KBi(IO3)3(OH) (P-1): calculated and measured properties

### Volume
| source | value | notes |
|---|---|---|
| lab | 15.04 Å³/atom | 293 K, diffraction |
| r2SCANh | 15.47 Å³/atom | calculated |
| DFT-r2SCAN | 15.56 Å³/atom | calculated |